compound; space group; system; method; remark; result; expt.
InGa3Al2N6; P3m1, No. 156; biaxially strained by -1.5% in the (0001) plane; DFT-PBEsol; -; volume per atom 11 Å³/atom; -
HfSiO4; F-43m; -0.8% biaxial strain in the (001) plane; DFT-PBE; -; "E_strain 0.754 meV atom⁻¹; ⟨σ∥⟩ (tension positive) -0.603 GPa"; -
KNaMnF5; C2/m; -; PBE+U; -; magnetization M 0.5 μB per atom; -
Li4MoFe3P4; Amm2, No. 38; -; DFT-PBE; -; magnetization M 0.2 μB per atom; -
Janus SnSSe; P3m1, No. 156; -; DFT (LDA); -; calculated band-gap energy 0.6 eV; SnSSe (alloy, P-3m1): band gap = 1.59 eV (nanostructure, diffuse reflectance)
NbSn4S8Se2; P3m1, No. 156; -; DFT-r2SCAN; doubtful: it includes the strain energy of another functional's geometry; formation energy per atom -0.6 eV/atom; -
Hf3SnS8; -; sheet, on the lattice of SnPt3S8; DFT-PBE; -; electron affinity 6.4 eV; -
yttrium tantalate; P2_1, No. 4; biaxially strained by +0.5% in the (010) plane; DFT-PBE; -; "cell parameter a 5.226 angstrom; lattice constant b 5.204 angstrom; length of lattice vector c 5.455 angstrom; mass density 7.546 g/cm³; nearest-neighbor distance averaged over all atoms 2.045 angstrom; minimum first-shell coordination distance d_min of Ta 1.957 angstrom"; unstrained YTaO4 (phase not stated): density = 7.5 g/cm³ (Nb-activated phosphor)
NaSnP; P63mc; -; DFT-r2SCAN; -; calculated smallest direct gap 1.562 eV; -
Zn2ZrGeO6; R3; -; SevenNet-l3i5 (machine-learned potential); -; formation energy per atom -2.0 eV/atom; -
TaWC; C2/m, No. 12; -; MACE-MPA-0 (machine-learned potential); -; bulk elastic modulus 302 GPa; -
Cd3Hg3Be5ZnS12; P31m, No. 157; biaxially strained by -1.5% in the (0001) plane; DFT-r2SCAN; -; "cell parameter a 6.458 angstrom; length of lattice vector c 13.09 angstrom; mass density 5.039 g/cm³; nearest-neighbor distance averaged over all atoms 2.263 angstrom; minimum first-shell coordination distance d_min of Hg 2.471 angstrom; longest Hg bond length in the first coordination shell 2.543 angstrom"; -
MgCdZn2O4; P3m1, No. 156; uniaxial [11-20] strain of -2%; HSE06@PBE; -; calculated smallest direct gap 1.896 eV; -
HfWSiGe; Pmmm, No. 47; -; WC; -; volume per atom 16 Å³/atom; -
PtCu5Al6; Pmmm, No. 47; -; DFT-PBE; -; formation energy per atom -0.3 eV/atom; -
ordered In0.5Al0.5P; P-4m2, No. 115; biaxially strained by -0.8% in the (001) plane; PET-MAD-S 1.6 (machine-learned potential); without LO-TO splitting; highest phonon wavenumber at q = 0 (without LO–TO splitting) 412 cm^-1; -